First-principles data

MgZn₂S₃ (P3m1, no. 156), (112̄0) face, thickness t = 5.8 Å
functional: LDA
ionization potential: 6.05 eV

GeSiO4 (P21), (001) surface, 7.0 Å film
functional: LDA
electron affinity: 5.50 eV

A15 trimolybdenum silicide
functional: PBE
lattice constant a: 4.908 Å
lab value: a = 4.89 Å

CaMgSi (Pnma), (010) surface, 11.0 Å film
functional: HSE06
calculated band gap: 0.54 eV
lab value: bulk CaMgSi (Pnma): band gap 0.26 eV (photoemission)